{"compound": "TiRuO4", "space_group": "P-421m", "system": "N substituting for O (next to 1 Ru and 2 Ti), 12.5% N", "method": "DFT (r2SCAN)", "a-axis lattice constant [Å]": 4.645, "unit cell dimension c [Å]": 5.966, "mean distance between the dopant and its 3 nearest neighbours [Å]": 2.064, "relative change in mean atomic volume [%]": 2.375}
{"compound": "NiCoTe₄", "space_group": "P3̄m1, trigonal", "method": "DFT (PBE)", "a-axis lattice constant [Å]": 3.849, "unit cell dimension c [Å]": 10.78, "ρ_calc [g cm⁻³]": 7.539, "nearest-neighbor distance averaged over all atoms [Å]": 2.570, "shortest interatomic contact [Å]": 2.563}
{"compound": "α-BiLi", "system": "Ge-on-Bi substitution (GeBi), 1 of 16 replaced", "method": "DFT (r2SCAN)", "remark": "doubtful: the k-mesh, or the interpolation on it, may be too coarse", "a-axis lattice constant [Å]": 3.320, "unit cell dimension c [Å]": 4.211}
{"compound": "Al₂PAs", "space_group": "R3m, rhombohedral", "system": "Sn-on-As substitution (SnAs), 14.3% Sn substitution", "method": "DFT (r2SCAN)", "a-axis lattice constant [Å]": 3.952, "unit cell dimension c [Å]": 19.59, "mean distance between the dopant and its 4 nearest neighbours [Å]": 2.592, "relative change in mean atomic volume [%]": 2.049}
{"compound": "PdTeSe", "space_group": "P3m1", "system": "S substituting for Se, 1 in 9", "method": "DFT-LDA", "a-axis lattice constant [Å]": 3.869, "unit cell dimension c [Å]": 4.822, "mean distance between the dopant and its 3 nearest neighbours [Å]": 2.462, "relative change in mean atomic volume [%]": -0.672}
{"compound": "Mo₄S₃Se₂Te₃", "space_group": "Cm, monoclinic", "method": "PBE+D3(BJ)", "a-axis lattice constant [Å]": 26.51, "unit cell dimension b [Å]": 3.308, "unit cell dimension c [Å]": 5.680, "lattice parameter β (conventional cell) [°]": 98.78}
{"compound": "NbTa₂P₃", "space_group": "P6̄2m, hexagonal", "method": "DFT (r2SCAN)", "a-axis lattice constant [Å]": 5.755, "unit cell dimension c [Å]": 3.318, "ρ_calc [g cm⁻³]": 9.557, "nearest-neighbor distance averaged over all atoms [Å]": 2.535, "shortest interatomic contact [Å]": 2.534}
{"compound": "Ga2O3", "space_group": "Ia-3", "method": "DFT (r2SCAN)", "a-axis lattice constant [Å]": 9.264, "lab value": "Ga2O3 (Ia-3): a = 9.255 Å (film, X-ray diffraction)"}
{"compound": "PbSnSeTe", "space_group": "R3m, rhombohedral", "system": "In-on-Sn substitution (InSn), 1 of 7 replaced", "method": "rVV10", "a-axis lattice constant [Å]": 4.488, "unit cell dimension c [Å]": 22.07, "mean distance between the dopant and its 6 nearest neighbours [Å]": 3.185, "relative change in mean atomic volume [%]": -1.805}
{"compound": "HgMgSe₂", "space_group": "P4̄m2, tetragonal", "method": "DFT (PBE)", "a-axis lattice constant [Å]": 4.359, "unit cell dimension c [Å]": 6.053}
{"compound": "RuNiAl2", "space_group": "P4/mmm", "method": "DFT (PBEsol)", "a-axis lattice constant [Å]": 2.971, "unit cell dimension c [Å]": 5.675, "ρ_calc [g cm⁻³]": 7.084, "nearest-neighbor distance averaged over all atoms [Å]": 2.534, "shortest interatomic contact [Å]": 2.533}
{"compound": "SnSiO4", "space_group": "Pc", "method": "DFT (r2SCAN)", "a-axis lattice constant [Å]": 5.236, "unit cell dimension b [Å]": 5.303, "unit cell dimension c [Å]": 9.075, "lattice parameter β (conventional cell) [°]": 125.2}
{"compound": "PdPtSi₂", "space_group": "P2₁/m, monoclinic", "method": "DFT (PBEsol)", "a-axis lattice constant [Å]": 5.571, "unit cell dimension b [Å]": 3.534, "unit cell dimension c [Å]": 5.985}
{"compound": "BiSeI", "space_group": "Pnma, orthorhombic", "method": "DFT-LDA", "a-axis lattice constant [Å]": 8.503, "unit cell dimension b [Å]": 4.155, "unit cell dimension c [Å]": 10.34, "ρ_calc [g cm⁻³]": 7.548, "nearest-neighbor distance averaged over all atoms [Å]": 2.887, "shortest interatomic contact [Å]": 2.725, "lab value": "a = 8.707, b = 4.22, c = 10.584 Å (on the paper's own axes), density = 7.16 g/cm³ (298 K, X-ray)"}
{"compound": "Ti₂CN", "space_group": "Imm2, orthorhombic", "system": "O-on-N substitution (ON), 12.5% O substitution", "method": "DFT (PBE)", "a-axis lattice constant [Å]": 2.964, "unit cell dimension b [Å]": 5.424, "unit cell dimension c [Å]": 5.140, "mean distance between the dopant and its 6 nearest neighbours [Å]": 2.232, "relative change in mean atomic volume [%]": 0.085}
{"compound": "NbHfN₂", "space_group": "P6̄m2, hexagonal", "method": "DFT (PBEsol)", "a-axis lattice constant [Å]": 3.021, "unit cell dimension c [Å]": 5.492}